Calculated properties

DFT-PBEsol predicts that Ti3Ag3S8 in R-3m has a ΔHf of -0.87 eV atom⁻¹.
DFT-r2SCAN gives Y3Ni in Pnma a computed energy gap of 0.00 eV. Experimentally, Y3Ni (Pnma) has a band gap of 0 eV (metallic, no gap).
DFT (LDA) gives Pt2Ge in P31m an electronic density of states near the Fermi level (within about 0.4 eV) of 0.225 states/eV per atom.
optB88-vdW predicts that the (111) surface of Li2PtH6 in Fm-3m (15.3 Å film) has an ionization energy of 6.45 eV.
DFT-PBEsol predicts that HfTiSb in P4/nmm has an electronic density of states near the Fermi level (within about 0.4 eV) of 0.648 states/eV per atom.
BEEF-vdW predicts that Pt2NiIn4(10-11) surface in R-3m (d_slab = 3.6 Å) has an electronic density of states near the Fermi level (within about 0.2 eV) of 0.425 states/eV per atom.
SevenNet-0 (machine-learned potential) gives Pt2Ag3 in P42/m an average volume per atom of 17.0 Å3/atom.
DFT-HSE06 predicts that SrSnS2 in P21/m has a computed lowest direct bandgap of 0.946 eV.
WC gives Ga_Sn (site 1 of 2) in AuAg12Sn3 in Amm2 (on 1 of 6 sublattice sites) an electronic density of states near the Fermi level (within about 0.4 eV) of 0.292 states/eV per atom.
DFT-r2SCAN predicts that neutral Ca_Sn in CaZnSn in F-43m (supercell of 24 atoms) has an average outward displacement of the defect's nearest neighbors of 0.041 Å and a maximum host-atom displacement of 0.097 Å.
r²SCAN+D3(BJ) predicts that a sheet of Bi2Sb4S4Te5 in Cm (1 layer) has a cleaving energy of 0.30 J m⁻².
DFT (LDA) gives Fe_V in 1T-VS2 in P-3m1 (doped with 25% iron) an electronic density of states near the Fermi level (within about 0.4 eV) of 0.515 states/eV per atom, a total spin magnetic moment of the cell of 0.000 μB and a maximum local spin moment of 0.000 μB.
DFT (LDA) gives Mn3Fe(10-11) surface in P63/mmc (d_slab = 11.5 Å) an electronic density of states near the Fermi level (within about 0.2 eV) of 1.355 states/eV per atom.
DFT-r2SCAN predicts that Ga2AlPAs2(010) surface in Imm2 (d_slab = 7.9 Å) has an average nearest-neighbour interatomic distance of 2.386 Å, a vertical distance between the film's topmost and bottommost nuclei of 6.481 Å and a separation of the closest pair of atoms of 2.331 Å.
DFT-HSE06 predicts that Mn substituting for Fe in YFeIrSi2 in I-4m2 (1 in 5) (remark: doubtful) has a substitution energy E_sub of -1.15 eV.
SevenNet-l3i5 (machine-learned potential) predicts that neutral V_Pb (site 3 of 3) in Pb5Sn2S7 in P-1 (28-atom simulation cell, with respect to the elemental phases) has an E_f of 0.96 eV.
DFT-PBEsol gives Mo3Co3Al2(10-10) surface in R32 (d_slab = 4.0 Å) an electronic density of states near the Fermi level (within about 0.2 eV) of 1.181 states/eV per atom.
OFR2 predicts that Re_Mn in K2MnCl4Br2 in I4/mmm (on 1 of 4 sublattice sites) (remark: doubtful: it includes the strain energy of another functional's geometry) has a substitution energy E_sub of 1.64 eV.
AM05 gives Mo4Pd5Pt3 in C2 an electronic density of states near the Fermi level (within about 0.4 eV) of 0.649 states/eV per atom.
DFT (LDA) predicts that neutral Sn_Si (next to 1 Ge and 3 Sn) in Sn3Ge5Si4 in Cm (36-atom simulation cell, with respect to the elemental phases) (remark: doubtful: it includes the strain energy of another functional's geometry) has an E_f of 0.04 eV.
r²SCAN+D3(BJ)-ATM predicts that Zr2TiGa2 in P4/mbm has a ΔHf of -0.63 eV atom⁻¹.
EAM (force field) predicts that Co2Pt6Cu5Ni3 in C2 has a Voigt–Reuss–Hill shear modulus of 54.96 GPa, a polycrystalline Young's modulus (Hill) of 150.4 GPa, a maximum zone-centre vibrational frequency of the computational cell of 266.5 cm^-1, a VRH Poisson's ratio of 0.368, a polycrystalline longitudinal sound velocity of 4.175 km s⁻¹ and a polycrystalline transverse sound velocity of 1.906 km s⁻¹.
DFT-PBEsol gives ordered Cd0.5Hg0.5S0.25Se0.75 in Amm2 a ΔHf of -0.40 eV atom⁻¹.
DFT-HSE06 gives Cs2Cd2SnTe4(010) surface in C2/m (d_slab = 7.0 Å) an E_vac − E_CBM of 1.95 eV.